DFT results

- orthorhombic titanium diphosphide (TiP2) in #62: r2SCAN meta-GGA volume 14 Å³/atom
- orthorhombic disodium peroxide (Na2O2) in #71: r2SCAN meta-GGA shear modulus 28 GPa, Young's modulus 71 GPa
- alpha-cesium fluorosulfinate: r2SCAN meta-GGA shear modulus 6 GPa, Young's modulus 16 GPa
- rhombohedral Ir2Pb3 in #167: r2SCAN meta-GGA magnetic moment 0.0 μB/atom
- orthorhombic RuIrO4 in #65: r2SCAN meta-GGA density 9.39 g/cm³, energy above competing phases -4 meV/atom, cohesive energy 5.21 eV/atom, states at Fermi level 0.35 per eV per atom
- rhombohedral DyAl3 in #166: r2SCAN meta-GGA bulk modulus 79 GPa
- trigonal NaMn3Se6 in #164: r2SCAN+rVV10 volume 21 Å³/atom
- tetragonal Sr2Cu2CoO2S2 in #139: HSE06 hybrid DFT calculated least direct gap 2.64 eV
- Lu2MnSe4 in Fd-3m: r2SCAN meta-GGA density 6.43 g/cm³, energy above competing phases 1 meV/atom, cohesive energy 4.90 eV/atom
- orthorhombic NiIn5 in #51: the RPA on formation and cohesion (on r2SCAN's orbitals) (remark: from fcc In) formation energy by the RPA -0.07 eV per atom
- orthorhombic dihydrogen sulfide (H2S) in #57: r2SCAN+D4 volume 14 Å³/atom [experiment: H2S (P42): volume 15.50 Å³/atom (diffraction)]
- rhombohedral Lu2FeAl3 (10-11) surface in #166: r2SCAN meta-GGA surface energy 1.6 J/m2
- monoclinic Sb2TeS2 in #12: r2SCAN+rVV10 volume 29 Å³/atom
- ilmenite-type ZnSnO3 in R-3: AFQMC on the volume (with the RPA's size correction) bulk modulus by AFQMC 155.7 GPa, volume by AFQMC 11.35 Å³ per atom, correction by AFQMC to the volume -0.4 %
- Ti4CO5 in C2/m, (11-2) surface: r2SCAN meta-GGA surface energy 1.0 J/m2
- monoclinic Cu4ZnAl in #12: the RPA on formation and cohesion (on r2SCAN's orbitals) cohesive energy by the RPA 3.03 eV per atom, formation energy by the RPA -0.143 eV per atom
- orthorhombic HfZr3N in #31: r2SCAN meta-GGA bulk modulus 126 GPa
- tetragonal TmMn4Si2 in #136: r2SCAN meta-GGA (remark: 4f moments left out) magnetic moment 0.0 μB/atom
- xanthiosite (Ni3(AsO4)2) in P21/c: r2SCAN+U magnetic moment 0.0 μB/atom
- tetragonal LuY(PO4)2 in #119: r2SCAN meta-GGA shear modulus 70.2 GPa, Young's modulus 183 GPa
- tetragonal Ba2NiH5 in #129, double counting: fixed, bands: pbesol, kelvin: 600: PBEsol+DMFT at 600 K with a fixed double counting magnetic ions' share of the states at the poorer edge of the gap by DMFT, taken as 0 if there is no gap or a wide band sets it 0.00 %
- tetragonal CuHg2AlS4 in #121: r2SCAN meta-GGA density 5.88 g/cm³, energy above competing phases 32 meV/atom, cohesive energy 3.10 eV/atom
- monoclinic ZrSi2O6 in #15: diffusion Monte Carlo on cohesion (with LDA's fixed nodes, against r2SCAN) correction by diffusion Monte Carlo to the cohesive energy 0.07 eV per atom
- oP10-iron tetraboride: r2SCAN meta-GGA density 4.63 g/cm³, energy above competing phases 14 meV/atom, cohesive energy 5.98 eV/atom, states at Fermi level 0.29 per eV per atom
- tetragonal selenium(II) iodide (SeI2) in #136, (110) facet: r2SCAN+rVV10 surface energy 0.1 J/m2
- Er3Ag2Ga9 in Immm: r2SCAN meta-GGA (remark: 4f moments left out) magnetic moment 0.0 μB/atom
- Cd2SnO4 in Pbam: r2SCAN meta-GGA shear modulus 53 GPa, Young's modulus 142 GPa
- rhombohedral In2Ti5N3 in #166: PBEsol+DMFT at 600 K with a fixed double counting, paramagnetic paramagnet's gap by DMFT 0.0 eV, mass enhancement by DMFT 1.20, electronic heat capacity coefficient γ by DMFT, per formula unit 18.5 mJ/(mol K²), instantaneous local moment by DMFT 1.566 μB, lasting local moment by DMFT 0.20 μB
- tetragonal Fe4CoAl5 in #123: r2SCAN meta-GGA calculated band gap 0.0 eV
- Ca4NH5 in R-3m: r2SCAN+rVV10 magnetic moment 0.0 μB/atom
- hexagonal V2GeN (20-23) surface in #194: r2SCAN meta-GGA surface energy 1.7 J/m2
- tetragonal Na6PbO5 in #107: r2SCAN meta-GGA magnetic moment 0.0 μB/atom